Computed values

SnPtS4, isolated sheet by r2SCAN -> ionization potential 6.40 eV
Zn3SeTe2 [C2221, orthorhombic] by PBEsol -> hole mass (harmonic mean over directions) 0.196 m_e, energy relative to the I-4m2 order -4.674 meV/atom
TiCrCN [P4/mmm, tetragonal] by MACE-MPA-0 (machine-learned potential) (remark: not the ground state) -> elastic constant C44 101.2 GPa
Cd2ZnS2Se [P3m1, trigonal] by GW (G0W0 from PBE) -> calculated band gap 1.26 eV
lithium hexafluorophosphate [R-3, rhombohedral], +1% (0001) biaxial strain by PBE -> energy relative to the unstrained cell 0.036 meV/atom, mean in-plane stress, positive in tension 0.263 GPa
tetragonal monostrontium ruthenate [I4/mcm, tetragonal] by LDA -> density of states within about 0.2 eV of the Fermi level 0.754 states/eV per atom, spin polarisation near the Fermi level -10.93 %, largest spin moment on one atom 0.778 μB [measured: SrRuO3 (perovskite, Pnma): ordered moment 1.4 μB (for Ru, neutron diffraction)]
PdIn [Pm-3m, cubic], pressure: 3 GPa by PBEsol -> volume 16.8 Å³ per atom
wurtzite cadmium(II) selenide, -2.4% (0001) biaxial strain by PBE+D3(BJ) -> calculated band gap 0.57 eV [measured: unstrained CdSe (wurtzite, P63mc): band gap 1.73 eV]
TiNbGe2Si2 [F222, orthorhombic], uniaxially strained by +1% along [010] by PET-MAD-S 1.6 (machine-learned potential) -> volume 15.2 Å³ per atom
FeRhPtAl [Pmmm, orthorhombic], uniaxially strained by +1% along [010] by PET-OMat-S (machine-learned potential) -> volume 14.0 Å³ per atom
CoNiIn [P3m1, trigonal], +3% (0001) biaxial strain by PBE -> net moment 0.42 μB per atom
W2GeSiO8 [C2/m, monoclinic] by PBE -> mean distance from the W site to its 6 nearest neighbours 2.041 Å
palladium by PBEsol -> bulk modulus 205 GPa [measured: bulk modulus 184 GPa (fcc)]
K4AgAuBi2 [C2/m], -0.5% biaxial strain in the (100) plane by PBE+D3(BJ) -> mean electron mass 0.27 electron masses
WMoS2Se2 [P3m1], +1% biaxial strain in the (0001) plane, other dimensions held by LDA (remark: doubtful: the k-points may have missed a band edge, or a crossing of bands) -> mean electron mass 0.54 electron masses
Ga6Al2NP7 [Pm, monoclinic], -0.8% (100) biaxial strain by PBE -> lattice constant a 9.338 Å, lattice constant b 3.787 Å, lattice constant c 9.255 Å, density 3.780 g/cm³, mean distance to the nearest neighbour 2.270 Å, shortest distance from P to its first shell of neighbours 2.333 Å
WMo [Ama2, orthorhombic], +3.6% (010) biaxial strain by PBE -> density of states within about 0.2 eV of the Fermi level 0.536 states/eV per atom, energy relative to the unstrained cell 53.13 meV/atom, mean in-plane stress, positive in tension 13.99 GPa
PdNi3SiGe3 [Pm] by vdW-DF-cx -> density of states within about 0.2 eV of the Fermi level 0.312 states/eV per atom
murashkoite (iron(III) phosphide), -2% (001) biaxial strain by PET-OMat-S (machine-learned potential) (remark: not the ground state) -> volume 11.0 Å³ per atom [measured: unstrained FeP (Pnma): volume 11.80 Å³/atom (diffraction)]
Mo2S3Se [P3m1, trigonal], uniaxially strained by +1% along [11-20] by PET-MAD-S 1.6+D3(BJ) (machine-learned potential) -> volume 18.5 Å³ per atom
YSc2In2N5 [R-3m, rhombohedral] by PW91 (remark: doubtful: the k-points may have missed a band edge, or a crossing of bands) -> hole mass (harmonic mean over directions) 0.730 m_e
La3TiAl2O9 [P4/mmm, tetragonal], uniaxially strained by -2% along [110] by PBE -> mean transverse strain 0.549 %
PdPtCo2O4 [C2/m, monoclinic], +3% (100) biaxial strain by r2SCAN -> calculated band gap 0.00 eV
Hf4S2Se3Te3 [P3m1, trigonal] by MACE-MPA-0 (machine-learned potential) (remark: doubtful: it includes the strain energy of another functional's geometry) -> energy of formation -1.20 eV per atom